Pb3Ge5Se2Te6 (space group Cm, no. 8), uniaxially strained by +1% along [100] / r²SCAN (remark: doubtful) / c lattice constant: 28.07 Å
Ag3AsS4 (silver tetrathioarsenate) (space group Pmn2_1, no. 31), +6.75% shear deformation between [100] and [010] / r²SCAN (remark: doubtful: the cell may not be fully relaxed) / calculated electronic band gap: 0.8 eV
Co6LiZnGa4 (space group I4/mmm, no. 139), +0.5% equibiaxial strain in (100) / SevenNet-l3i5 (machine-learned potential) / mean atomic volume: 12 Å3/atom
GaSCl (space group Amm2), +1.5% biaxial strain in the (001) plane, other dimensions held / rev-vdW-DF2 / orientationally averaged effective hole mass (harmonic average): 1.754 mₑ / E_strained − E_unstrained: 1.909 meV per atom / average in-plane stress (tensile positive): 1.024 GPa
ZrNbFe2Ir2Ga2 (space group P-4m2, no. 115) / MACE-MPA-0 (machine-learned potential) / Hill-averaged shear modulus G_H: 53.24 GPa / modulus of elasticity (Hill average): 145.5 GPa / elastic tensor component C11: 288.9 GPa / elastic tensor component C12: 99.10 GPa / elastic tensor component C13: 169.3 GPa / elastic tensor component C33: 192.2 GPa
ZrPtSb (space group Pnma, no. 62) / PET-OMat-S (machine-learned potential) / E_f: -0.8 eV atom⁻¹
Al4N3P (space group Amm2) / LDA (VWN) / near-Fermi-level density of states (DOS, window half-width ≈ 0.2 eV): 0.055 states/eV per atom
Co2Zn2AlSn (space group Amm2, no. 38) / MACE-MPA-0 (machine-learned potential) (remark: without LO-TO splitting) / highest phonon wavenumber at q = 0 (without LO–TO splitting): 318 cm⁻¹
LaAgSbF (space group P4/nmm, no. 129) / PBEsol / mean atomic volume: 21 Å3/atom
L12 CoPt3, uniaxially strained by +0.5% along [001] / r²SCAN / net spin moment: 0.8 μB per atom [measured: unstrained Co0.25Pt0.75 (Pm-3m): saturation moment per atom 0.61 μB]
YRhH6 (space group R-3m) / PBEsol (remark: without LO-TO splitting) / highest phonon wavenumber at q = 0 (without LO–TO splitting): 2001 cm⁻¹
Ti2RuNi2Si5 (space group P4/mmm, no. 123) / PBEsol / E_f: -0.5 eV atom⁻¹
monoclinic disilver carbonate, uniaxially strained by +1% along [001] / r²SCAN / E_strained − E_unstrained: 0.098 meV per atom / applied uniaxial stress (σ > 0 for tension): 0.352 GPa
Au4Ga3Bi3 (space group P3m1), +0.5% biaxial strain in the (0001) plane / PBEsol / near-Fermi-level density of states (DOS, window half-width ≈ 0.2 eV): 0.385 states/eV per atom / E_strained − E_unstrained: 0.399 meV per atom / average in-plane stress (tensile positive): 0.473 GPa
Fe8Al3 (space group R-3m, no. 166), ferromagnetic order / LDA / net spin moment: 1.4 μB per atom
Ca7Bi3O2 (space group I4/mmm, no. 139) / MS-PBEl / near-Fermi-level density of states (DOS, window half-width ≈ 0.4 eV): 0.386 states/eV per atom
SrLaO4 (space group Cm, no. 8) / PBEsol / near-Fermi-level density of states (DOS, window half-width ≈ 0.4 eV): 0.929 states/eV per atom
ordered Hg0.8Zn0.2Se (space group R-3m, no. 166) / SevenNet-l3i5 (machine-learned potential) / E_f: -0.1 eV atom⁻¹
Mn5Pt2PdNi2 (space group P4/mmm) / r²SCAN (remark: doubtful: it includes the strain energy of another functional's geometry) / E_f: -0.5 eV atom⁻¹
In6GaN7 (space group R3), -1.2% uniaxial strain along [1-100] / PET-OMat-S (machine-learned potential) / mean atomic volume: 15 Å3/atom
TiPt2S2Se4 (space group P3m1, no. 156) / LDA / calculated electronic band gap: 0.0 eV
Sr5N2Se2 (space group C2/m, no. 12), -3% equibiaxial strain in (001) / r²SCAN / mean atomic volume: 26 Å3/atom
MnAlO3 (space group R-3, no. 148) / r²SCAN (remark: not the ground state) / crystallographic density D_x: 4.623 g/cm³ / average nearest-neighbour interatomic distance: 1.891 Å / a: 4.912 Å / c lattice constant: 13.40 Å / average nearest-neighbor distance at the 6-coordinate Mn site: 2.030 Å
InBiV2O8 (space group I-4, no. 82) / HSE06 / conduction-band effective mass: 1.32 mₑ
Ag6SnSO8 (space group I4_1/amd, no. 141), under biaxial strain of +2% in the (110) plane, other dimensions fixed / HSE06 / calculated electronic band gap: 0.6 eV
Zn3SnHg2S6 (space group P1) / r²SCAN / mean atomic volume: 23 Å3/atom
HfTe2 (hafnium(IV) telluride) (space group P6_3mc, no. 186), -0.8% equibiaxial strain in (0001) / rev-vdW-DF2 / calculated electronic band gap: 0.0 eV
CsVCl6 (space group R-3m, no. 166) / HISS (remark: without LO-TO splitting) / highest phonon wavenumber at q = 0 (without LO–TO splitting): 373 cm⁻¹
Pd8Cd (space group I4/mmm) / r²SCAN / calculated electronic band gap: 0.0 eV
CdAuF5 (space group P-1, no. 2) / HSE06 (remark: doubtful) / orientationally averaged effective hole mass (harmonic average): 2.045 mₑ
Ag5Ge (space group R32, no. 155) / r²SCAN / E_f: 0.1 eV atom⁻¹
Be2Zn3SSe4 (space group I-4m2, no. 119) / optPBE-vdW / orientationally averaged effective hole mass (harmonic average): 0.356 mₑ / Hill-averaged shear modulus G_H: 34.10 GPa / modulus of elasticity (Hill average): 87.04 GPa / elastic tensor component C11: 116.0 GPa / elastic tensor component C12: 27.24 GPa